* scheelite-type LuVO4 (I41/a), +3% shear strain between [100] and [001]: PBEsol (remark: without LO-TO splitting) top optical phonon 828 cm⁻¹ [observed: unstrained LuVO4 (I41/a): highest zone-centre phonon = 830 cm⁻¹ (Raman)]
* orthorhombic Cs4Cu3Ag (Pmm2), (001) biaxial strain, ε = +2%: PET-OMat-S (machine-learned potential) (remark: without LO-TO splitting) top optical phonon 172 cm⁻¹
* NaCl2 (C2/m): PBEsol (remark: without LO-TO splitting) top optical phonon 405 cm⁻¹
* orthorhombic ScMoN3 (Ama2), (100) biaxial strain, ε = +1.5%: r2SCAN (remark: without LO-TO splitting) top optical phonon 913 cm⁻¹
* tetragonal RbF2 (I4/mmm), under uniaxial strain of +2% in the [100] direction: AM05 (remark: without LO-TO splitting) top optical phonon 420 cm⁻¹
* tetragonal CdCu (P4/mmm): PBEsol (remark: without LO-TO splitting) top optical phonon 170 cm⁻¹
* orthorhombic Na2CdI4 (Cmmm): MACE-MPA-0 (machine-learned potential) (remark: without LO-TO splitting) top optical phonon 163 cm⁻¹
* rhombohedral NaReCl6 (R-3): PBEsol (remark: without LO-TO splitting) top optical phonon 371 cm⁻¹
* cubic MgScCu4 (F-43m), under uniaxial strain of -2% in the [111] direction: HSE06 (remark: without LO-TO splitting) top optical phonon 290 cm⁻¹
* trigonal InGa2AsSb2 (P3m1), (10-10) biaxial strain, ε = -1.5%: PBEsol (remark: without LO-TO splitting) top optical phonon 223 cm⁻¹
* cubic Rb2NaHgF6 (Fm-3m): HSE06 (remark: without LO-TO splitting) top optical phonon 445 cm⁻¹
* ZrIrAuIn (F-43m): optB88-vdW (remark: without LO-TO splitting) top optical phonon 159 cm⁻¹
* trigonal GaBNP (P3m1): HSE06 (remark: without LO-TO splitting) top optical phonon 1088 cm⁻¹
* orthorhombic Ir2AuZn3 (Cmmm): HISS (remark: without LO-TO splitting) top optical phonon 225 cm⁻¹
* tetragonal MnGaSi (I4/mmm), (001) biaxial strain, ε = -1%: SevenNet-0 (machine-learned potential) (remark: doubtful: it relaxed to a cell whose proportions differ from the given one's by over 8%; without LO-TO splitting) top optical phonon 320 cm⁻¹
* monoclinic BaC2 (C2/m): r2SCAN (remark: without LO-TO splitting) top optical phonon 1899 cm⁻¹ [observed: BaC2 (I4/mmm): highest zone-centre phonon = 1833 cm⁻¹ (Raman)]
* LaPd2 (Fd-3m): optPBE-vdW (remark: without LO-TO splitting) top optical phonon 219 cm⁻¹
* trigonal NbWSSe3 (P3m1), under an applied pressure of 2 GPa: r²SCAN+D3(BJ) (remark: without LO-TO splitting) top optical phonon 410 cm⁻¹
* trigonal Lu2O2Te (P-3m1), +1% biaxial (10-10) strain at constant perpendicular cell length: HSE06 (remark: without LO-TO splitting) top optical phonon 470 cm⁻¹
* SrCaCo4Ge4 (Cmmm): PET-OMat-S (machine-learned potential) (remark: without LO-TO splitting) top optical phonon 284 cm⁻¹
* tetragonal Ga2AlAsSb2 (I-4m2), [110] axis strained by -3%, remaining dimensions unchanged: PBEsol (remark: without LO-TO splitting) top optical phonon 289 cm⁻¹
* hexagonal SnTe (P63/mmc): PBEsol (remark: without LO-TO splitting) top optical phonon 113 cm⁻¹
* tetragonal CoNiZn2 (P4/mmm): HSE06 (remark: without LO-TO splitting) top optical phonon 244 cm⁻¹
* trigonal MgCd2SeTe2 (P3m1): PET-OMAD-S (machine-learned potential) (remark: without LO-TO splitting) top optical phonon 245 cm⁻¹
* tetragonal Zn4SSe2Te (I-42m): PBEsol (remark: without LO-TO splitting) top optical phonon 296 cm⁻¹
* Be2ZnSe3 (Cc), +3.6% biaxial strain in the (001) plane: PBEsol (remark: without LO-TO splitting) top optical phonon 513 cm⁻¹
* BaLa2Pt (R3m), on the lattice of BaLa2Co: r2SCAN (remark: without LO-TO splitting) top optical phonon 125 cm⁻¹
* rhombohedral In3GaPSb3 (R3m): r2SCAN (remark: without LO-TO splitting) top optical phonon 302 cm⁻¹
* Zn5Ge (C2/m), on the lattice of Pd5Ge: r2SCAN (remark: without LO-TO splitting) top optical phonon 190 cm⁻¹
* orthorhombic In2Al2NP3 (Amm2): MACE-MPA-0+D3(BJ) (machine-learned potential) (remark: without LO-TO splitting) top optical phonon 570 cm⁻¹
* rhombohedral Cd3Hg2Te5 (R3m): r2SCAN (remark: without LO-TO splitting) top optical phonon 153 cm⁻¹
* orthorhombic BaGa2Al4 (Cmmm): PET-OMAD-S (machine-learned potential) (remark: without LO-TO splitting) top optical phonon 282 cm⁻¹